Calculated properties

Within GGA-PBE, LiAgTaNbO6 in R3 (on the lattice of NaLiTaNbO6) (remark: doubtful) is found to have a hole mass (harmonic mean over directions) of 2.012 m_e.
ordered CuIn0.5Ga0.5O2 in P-3m1 was studied in SevenNet-l3i5 (machine-learned potential), where its elastic constant C44 equals 26.78 GPa, its Poisson's ratio (Hill average) equals 0.360, its longitudinal speed of sound in a polycrystal equals 5.689 km/s, its transverse speed of sound in a polycrystal equals 2.661 km/s and its elastic Debye temperature equals 382.0 K.
Within r2SCAN meta-GGA, hexagonal chromium disilicide is found to have a volume of 11.6 Å³ per atom. In experiments on CrSi2 (P6222), the volume is 12.02 Å³/atom (diffraction).
LaCuOS in P4/nmm (+1.5% uniaxial strain along [110]) was studied in GGA-PBEsol (remark: without LO-TO splitting), where its highest zone-center phonon equals 467 cm⁻¹.
Within HSE06@PBE, SnWO5 in Pmm2 is found to have a theoretical smallest direct gap of 3.394 eV.
Within MACE-MPA-0 (machine-learned potential), Sn3N4 (tin nitride) in P31c is found to have a shear modulus (Hill average) of 40.38 GPa, a Young's modulus (Hill average) of 108.2 GPa, an elastic constant C11 of 166.2 GPa, an elastic constant C12 of 85.60 GPa, an elastic constant C13 of 81.87 GPa and an elastic constant C33 of 181.1 GPa. In experiments on Sn3N4 (γ, spinel, Fd-3m), the shear modulus is 64 GPa (nanoindentation).
A two-dimensional structure of GeS2 (germanium disulfide) (-1.5% uniaxial strain in its plane, at right angles to a shortest lattice vector) was studied in HSE06@PBE, where its theoretical smallest direct gap equals 2.838 eV.
Within GGA-PBEsol, alpha-ytterbium dihydride (-2% uniaxial strain along [100]) (remark: without LO-TO splitting) is found to have a highest zone-center phonon of 1237 cm⁻¹.
ZnAl2S2Se2 in Cmm2 was studied in GGA-PBE, where its theoretical band gap equals 1.90 eV.
ordered W0.5Mo0.5SiC2 in P3m1 (P3m1 order with 10% unlike pairs) was studied in AM05 (remark: doubtful: it includes the strain energy of another functional's geometry), where its formation energy equals 0.22 eV per atom.
Within r2SCAN+rVV10, Fe3C (iron carbide) in Cmcm (at 6 GPa) is found to have a density of states within about 0.2 eV of the Fermi level of 0.617 states/eV per atom, a spin polarisation near the Fermi level of -36.25 % and a largest spin moment on one atom of 2.266 μB.
CuV2O6 (copper metavanadate) in P-1 (+1.5% biaxial strain in the (010) plane) was studied in GGA-PBEsol, where its magnetic moment equals 0.11 μB per atom.